Simulation summary

NbTiP2 (space group P-3m1, #164); SOGGA (remark: without LO-TO splitting); highest-frequency Γ mode without LO–TO splitting: 400 cm^-1
HfCl4 (space group I-42m, #121), on the lattice of TiCl4; vdW-DF-cx (remark: without LO-TO splitting); highest-frequency Γ mode without LO–TO splitting: 389 cm^-1
Sr3Fe2PbO9 (space group P-3m1); r2SCAN meta-GGA (remark: without LO-TO splitting); highest-frequency Γ mode without LO–TO splitting: 727 cm^-1
CdPb4S3Se2 (space group I4mm, #107); PET-OMat-S (machine-learned potential) (remark: without LO-TO splitting); highest-frequency Γ mode without LO–TO splitting: 200 cm^-1
SnZn2S4 (space group I-4, #82); HSE06 hybrid DFT (remark: without LO-TO splitting); highest-frequency Γ mode without LO–TO splitting: 362 cm^-1
K2InBr5 (space group C2); CAM-B3LYP+SOC (remark: without LO-TO splitting); highest-frequency Γ mode without LO–TO splitting: 217 cm^-1
SnAuAg (space group R-3m, #166); AM05 (remark: without LO-TO splitting); highest-frequency Γ mode without LO–TO splitting: 190 cm^-1
SrMg2In2 (space group I4/mmm); HSE06 hybrid DFT (remark: without LO-TO splitting); highest-frequency Γ mode without LO–TO splitting: 287 cm^-1
Cs2NbOCl5 (space group I4mm); DFT (PBEsol) (remark: without LO-TO splitting); highest-frequency Γ mode without LO–TO splitting: 910 cm^-1
Y2ZrNiCu2Al3 (space group Amm2); DFT (PBEsol) (remark: without LO-TO splitting); highest-frequency Γ mode without LO–TO splitting: 311 cm^-1
Hf3MgO4 (space group Pm-3m, #221); MACE-MPA-0 (machine-learned potential) (remark: without LO-TO splitting); highest-frequency Γ mode without LO–TO splitting: 418 cm^-1
chalcopyrite MgSiAs2 (space group I-42d); PBEsol+D3(BJ)-ATM (remark: without LO-TO splitting); highest-frequency Γ mode without LO–TO splitting: 401 cm^-1
MgSc2SiO6 (space group R3); DFT (PBEsol) (remark: without LO-TO splitting); highest-frequency Γ mode without LO–TO splitting: 704 cm^-1
ordered In0.5Ga0.5As (space group R3m, #160); DFT (PBEsol) (remark: without LO-TO splitting); highest-frequency Γ mode without LO–TO splitting: 254 cm^-1
CdBeSi2As4 (space group I-4, #82), -1.5% uniaxial strain along [001]; PET-OMAD-S (machine-learned potential) (remark: without LO-TO splitting); highest-frequency Γ mode without LO–TO splitting: 488 cm^-1
Cu7Rh (space group Fm-3m, #225); DFT (PBEsol) (remark: without LO-TO splitting); highest-frequency Γ mode without LO–TO splitting: 283 cm^-1
Mg4YSc3Ir2 (space group Amm2); PET-OMAD-S (machine-learned potential) (remark: without LO-TO splitting); highest-frequency Γ mode without LO–TO splitting: 254 cm^-1
Al2V6C (space group Immm, #71); r2SCAN meta-GGA (remark: without LO-TO splitting); highest-frequency Γ mode without LO–TO splitting: 732 cm^-1
SnAuNi2 (space group Cmcm, #63); DFT (PBEsol) (remark: without LO-TO splitting); highest-frequency Γ mode without LO–TO splitting: 230 cm^-1
VW2 (space group I4/mmm), +3% shear strain between [001] and [110]; r2SCAN meta-GGA (remark: without LO-TO splitting); highest-frequency Γ mode without LO–TO splitting: 314 cm^-1
TiZr2Ca3N6 (space group C2/m, #12); DFT (PBEsol) (remark: without LO-TO splitting); highest-frequency Γ mode without LO–TO splitting: 627 cm^-1
SnPbAs2 (space group I-42d, #122); r2SCAN meta-GGA (remark: doubtful: it relaxed to a cell whose proportions differ from the given one's by over 8%; without LO-TO splitting); highest-frequency Γ mode without LO–TO splitting: 223 cm^-1
cubic BAs (space group F-43m, #216), +1.5% uniaxial strain along [001]; r2SCAN meta-GGA (remark: without LO-TO splitting); highest-frequency Γ mode without LO–TO splitting: 691 cm^-1; vs experiment: unstrained BAs (zinc blende, F-43m): highest zone-centre phonon 698 cm⁻¹ (single crystal, 294 K, Raman spectroscopy)
AgRu4MoNb2 (space group P4/mmm, #123); DFT (PBEsol) (remark: without LO-TO splitting); highest-frequency Γ mode without LO–TO splitting: 240 cm^-1
Ba2CN2BrI (space group Cm); SOGGA (remark: without LO-TO splitting); highest-frequency Γ mode without LO–TO splitting: 2008 cm^-1
ZnHf2N (space group R-3m, #166); PET-OMat-S (machine-learned potential) (remark: without LO-TO splitting); highest-frequency Γ mode without LO–TO splitting: 524 cm^-1
CuGe2P3 (space group Imm2); r2SCAN meta-GGA (remark: without LO-TO splitting); highest-frequency Γ mode without LO–TO splitting: 404 cm^-1
Ba2GeO4 (space group I4/mmm, #139), +1% uniaxial strain along [001]; rigid-ion Morse (force field) (remark: without LO-TO splitting); highest-frequency Γ mode without LO–TO splitting: 674 cm^-1
ordered PbGe0.5Si2.5 (space group P3m1, #156); PET-OMat-S (machine-learned potential) (remark: without LO-TO splitting); highest-frequency Γ mode without LO–TO splitting: 431 cm^-1
Ti2N2O (space group I4/mmm, #139); PET-OMAD-S (machine-learned potential) (remark: without LO-TO splitting); highest-frequency Γ mode without LO–TO splitting: 756 cm^-1
ZnCdMgO3 (space group P3m1, #156); PBEsol+D3 (remark: without LO-TO splitting); highest-frequency Γ mode without LO–TO splitting: 593 cm^-1
V2HfBaO8 (space group P-3m1, #164); DFT (PBEsol) (remark: without LO-TO splitting); highest-frequency Γ mode without LO–TO splitting: 982 cm^-1